Compound  Space group  Functional  Volume [A^3/atom]  observed
LaY2Sn  P4mm  DFT (LDA)  28.3  -
LaSO  I4/mmm  DFT-PBEsol  19.9  LaSO (Cmce): volume = 19.43 Å³/atom (diffraction)